Calculations on a neutral vacancy on the silicon sublattice (site 2 of 3) in MoTa4Si3C8 in No. 156 (supercell of 48 atoms) with DFT (r2SCAN) yield an average displacement of first-nearest-neighbor atoms away from the defect site of 0.397 Å and a largest displacement magnitude among host-lattice atoms of 0.443 Å.
With DFT (PBEsol), we obtain for a neutral La vacancy (site 3 of 3) in La7Bi3N2 in I4/mmm (24-atom cell) a density of states within about 0.4 eV of the Fermi energy of 0.713 states/eV per atom.
With DFT (PBEsol), we obtain for Cd4BeS5 in No. 82 an enthalpy of formation of -0.71 eV/atom.
Calculations on ordered Ba0.5Sr0.5Sn2O3 in No. 38 with hybrid DFT (HSE06) yield a hole eff. mass (directional harmonic avg.) of 0.305 m_0.
With MS2, we obtain for ordered HfSi0.25Ge0.75 in No. 221 a density of states within about 0.4 eV of the Fermi energy of 0.278 states/eV per atom.
Calculations on anatase-type ZrO2 with HSE06@PBE yield a calculated E_g (direct) of 6.095 eV. In experiments on ZrO2 (monoclinic, P21/c), the smallest direct gap is 5.3 eV (electron energy loss spectroscopy).
Calculations on a neutral vacancy on the lead sublattice in PbCaSr2Te4 in No. 10 (32-site supercell, all Δμ = 0 relative to the elemental phases) with DFT (LDA) (remark: doubtful: it includes the strain energy of another functional's geometry) yield an E_f of 3.24 eV.
With DFT (LDA), we obtain for a neutral vacancy on the calcium sublattice in NiPt4Ca2Ge3 in No. 115 (supercell of 30 atoms) a density of states within about 0.4 eV of the Fermi energy of 0.633 states/eV per atom.